When Ge2Si5C in Amm2 is calculated with PBEsol+SOC (remark: doubtful: it includes the strain energy of another functional's geometry), the enthalpy of formation is 0.3 eV atom⁻¹.
We ran r²SCAN on Bi$_{5}$Ga$_{4}$In$_{2}$P in P3m1 and found that its lowest q = 0 optical phonon frequency ν$_{opt}$ (minus sign if imaginary) is 20.19 cm^-1.
When NaSbS2 in C2/c is calculated with r²SCAN, the enthalpy of formation is -0.8 eV atom⁻¹.
We ran HSE on B2 CoSc and found that its computed band gap is 0.0 eV. In experiments on it, the band gap is 0 eV (CsCl type, a metal, no gap).
When tantalum digermanide in Fddd is calculated with HSE, the volume is 16 A^3/atom. In experiments on TaGe2 (P6222), the volume is 15.79 Å³/atom (diffraction).
When As$_{2}$InZn in P2/m is calculated with LDA, the average DOS within approximately ±0.2 eV of the Fermi level is 0.390 states/eV per atom and the average v$_{F}$ is 7.915 10⁵ m/s.
When magnesium germanium phosphide in I$\bar{4}$2d (shear strain of +2.25% between the [100] and [001] directions) is calculated with HSE, the computed band gap is 2.1 eV. Experimentally, unstrained MgGeP2 (sphalerite, F-43m) has a band gap of 2.0 eV.
We ran GGA-PBEsol on Ta2VRu3Co3Pt3 in P-1 and found that its v$_{L}$ (polycrystal) is 5.825 km/s, its transverse acoustic velocity v$_{T}$ in polycrystalline form is 3.323 km/s and its Debye temperature from elastic constants is 462.9 K.
We ran LDA on Cl$_{2}$Cs$_{4}$O in I4/mmm and found that its conduction-band effective mass is 0.40 mₑ.
When Cu2InAlTe4 in I-4 is calculated with GGA-PBEsol, the computed band gap is 0.5 eV.
When CuRu$_{2}$Ti$_{3}$ in P4/mmm is calculated with rev-vdW-DF2, the average DOS within approximately ±0.2 eV of the Fermi level is 0.721 states/eV per atom.
When HgSe$_{3}$TeZn$_{3}$ in Pmm2 is calculated with r2SCAN+rVV10 (remark: doubtful: it includes the strain energy of another functional's geometry), the enthalpy of formation is -0.6 eV atom⁻¹.
We ran GGA-PBEsol on BGa$_{2}$InP$_{4}$ in Cm and found that its volume is 19 A^3/atom.
We ran HISS+SOC on IrNi$_{3}$Y$_{2}$ in R$\bar{3}$m and found that its lowest q = 0 optical phonon frequency ν$_{opt}$ (minus sign if imaginary) is 100.4 cm^-1.
When CoMg$_{4}$NiSc$_{4}$ in Cmmm is calculated with vdW-DF-cx, the magnetic moment is 0.0 μ_B/atom.
When AuCuGa4 in P4/mmm is calculated with PET-OMat-S (machine-learned potential), the volume is 18 A^3/atom.
We ran HSE on Ba$_{2}$CuNiO$_{4}$ in C2/m and found that its lattice constant a is 9.171 Å, its b-axis length is 5.830 Å, its unit cell dimension c is 4.787 Å, its density ρ is 5.981 g/cm³, its mean distance to the closest neighbouring atom is 2.096 Å and its lattice parameter β (conventional cell) is 90.74 °.
We ran GGA-PBEsol on NbPt in P4/mmm and found that its lowest q = 0 optical phonon frequency ν$_{opt}$ (minus sign if imaginary) is 144.4 cm^-1.
When Au$_{2}$K$_{2}$SSe in Pmc2$_{1}$ is calculated with GGA-PBEsol, the v$_{L}$ (polycrystal) is 1.848 km/s, the transverse acoustic velocity v$_{T}$ in polycrystalline form is 0.915 km/s and the Debye temperature from elastic constants is 96.67 K.
We ran r²SCAN on AlGaN$_{2}$ in I$\bar{4}$2d and found that its volume is 11 A^3/atom.
When Au$_{2}$Cl$_{3}$Na in I4/mmm is calculated with HSEsol, the volume is 24 A^3/atom.
We ran HSEsol on Fe$_{5}$Li in P4/mmm and found that its magnetic moment is 2.4 μ_B/atom.
We ran r2SCAN+rVV10 on Ta5Cr in P4/mmm and found that its average DOS within approximately ±0.2 eV of the Fermi level is 1.184 states/eV per atom.
We ran LDA on AgCa$_{8}$Pd$_{3}$ in P422 and found that its average DOS within approximately ±0.4 eV of the Fermi level is 0.685 states/eV per atom.
When F$_{6}$LiRbZn in P312 is calculated with HSE (remark: doubtful: a missing or small moment may come from starting with too little spin, or none), the average DOS within approximately ±0.2 eV of the Fermi level is 0.855 states/eV per atom.
We ran r²SCAN on Sr3CuAg2As3 in R32 and found that its lowest q = 0 optical phonon frequency ν$_{opt}$ (minus sign if imaginary) is 69.70 cm^-1.
We ran HSE on HgHfO3 in R-3c and found that its computed band gap is 2.9 eV.
When AuInSc$_{2}$ in P4/mmm is calculated with BLYP, the bulk modulus K is 72 GPa.
We ran SevenNet-l3i5+D3(BJ) (machine-learned potential) on SP2O6F2 in P-3 and found that its stiffness matrix element C11 is 59.88 GPa, its stiffness matrix element C12 is 62.35 GPa, its stiffness matrix element C13 is 14.12 GPa, its stiffness matrix element C33 is 35.27 GPa and its stiffness matrix element C44 is 4.65 GPa.
When AgCMnSc$_{2}$ in P4/mmm (uniaxially strained by +1.5% along [001]) is calculated with WC, the average DOS within approximately ±0.4 eV of the Fermi level is 0.657 states/eV per atom and the largest local magnetic moment (spin contribution) is 3.003 Bohr magnetons.
We ran HSE12s on BaIrO$_{6}$Si in P312 and found that its magnetic moment is 0.3 μ_B/atom.
We ran GGA-PBEsol on Hf2MnRh in P4/mmm (-1.6% uniaxial strain along [110]) and found that its volume is 16 A^3/atom.